Computed values

r2SCAN predicts that VMo2Ir3 in Pmmm, No. 47 has an absolute value of eQV_zz/h at the molybdenum nucleus of 0.501 MHz and a highest-frequency Mo NQR line of 0.138 MHz. r²SCAN+rVV10 predicts that BBr3 in P63/m has an absolute value of eQV_zz/h at the bromine nucleus of 346 MHz and a highest-frequency Br NQR line of 180 MHz. r2SCAN predicts that VB in Pnma has an absolute value of eQV_zz/h at the boron nucleus of 0.187 MHz and a highest-frequency B NQR line of 0.098 MHz. r2SCAN gives CaPd2Sn2 in C2/m, No. 12 an absolute value of eQV_zz/h at the palladium nucleus of 91.6 MHz, a highest-frequency Pd NQR line of 25.3 MHz, an EFG Vzz (Sn) of 14.9 ×10²¹ V/m² and an electric field gradient asymmetry η at the tin nucleus of 0.00. r2SCAN gives MnCuAu5 in P4/mmm an absolute value of eQV_zz/h at the copper nucleus of 4.66 MHz and a highest-frequency Cu NQR line of 2.33 MHz. r2SCAN predicts that CaPdSi3 in I4mm, No. 107 has an absolute value of eQV_zz/h at the palladium nucleus of 63.6 MHz and a highest-frequency Pd NQR line of 19.1 MHz. r²SCAN+rVV10 predicts that Cs2Rb3NaCl6 in C2/m, No. 12 has an absolute value of eQV_zz/h at the sodium nucleus of 0.695 MHz and a highest-frequency Na NQR line of 0.356 MHz. r2SCAN predicts that Ca2TiPt4Ga3 in P-4m2, No. 115 has an absolute value of eQV_zz/h at the titanium nucleus of 6.75 MHz and a highest-frequency Ti NQR line of 1.45 MHz. r2SCAN predicts that V2B in I4/mcm, No. 140 has an absolute value of eQV_zz/h at the boron nucleus of 1.23 MHz and a highest-frequency B NQR line of 0.617 MHz. r²SCAN+rVV10 predicts that Mn2HfSe6 in C2/m, No. 12 has an absolute value of eQV_zz/h at the hafnium nucleus of 531 MHz and a highest-frequency Hf NQR line of 113 MHz. r2SCAN gives Sr2Sc2Sn2O in I4/mmm an absolute value of eQV_zz/h at the oxygen nucleus of 0.703 MHz and a highest-frequency O NQR line of 0.211 MHz. r2SCAN gives VCoAs in Pnma, No. 62 an absolute value of eQV_zz/h at the cobalt nucleus of 8.69 MHz, a highest-frequency Co NQR line of 1.71 MHz, an EFG Vzz (As) of 1.33 ×10²¹ V/m², an electric field gradient asymmetry η at the arsenic nucleus of 0.24, an absolute value of eQV_zz/h at the arsenic nucleus of 9.97 MHz and a highest-frequency As NQR line of 5.03 MHz. r²SCAN+U gives KMnAlO4 in P2/m an absolute value of eQV_zz/h at the manganese nucleus of 25.1 MHz, a highest-frequency Mn NQR line of 7.06 MHz, an EFG Vzz (Al) of 1.04 ×10²¹ V/m², an electric field gradient asymmetry η at the aluminum nucleus of 0.34, an absolute value of eQV_zz/h at the aluminum nucleus of 3.70 MHz and a highest-frequency Al NQR line of 1.09 MHz. r2SCAN gives Ca2ZnOsO6 in P21/c an absolute value of eQV_zz/h at the zinc nucleus of 5.16 MHz and a highest-frequency Zn NQR line of 1.47 MHz. r2SCAN gives ZrCoGa in P-62m, No. 189 an absolute value of eQV_zz/h at the cobalt nucleus of 41.2 MHz and a highest-frequency Co NQR line of 7.91 MHz. r²SCAN+rVV10 predicts that scheelite-type NH4ReO4 has an absolute value of eQV_zz/h at the hydrogen nucleus of 0.195 MHz, a highest-frequency H NQR line of 0.147 MHz, an EFG Vzz (Re) of 2.10 ×10²¹ V/m², an electric field gradient asymmetry η at the rhenium nucleus of 0.00, an absolute value of eQV_zz/h at the rhenium nucleus of 98.7 MHz and a highest-frequency Re NQR line of 29.6 MHz. Experimentally, it has a quadrupole coupling of 110.62 MHz (for Re, for ¹⁸⁷Re, and dependent on temperature, at 291.8 K, by nuclear quadrupole and magnetic resonance, on a powder).